Benchmark for YRh3C (Pm-3m)

Lattice constant a. Calculations give 4.122 Å with PBEsol. In the lab it is 4.126 Å (powder).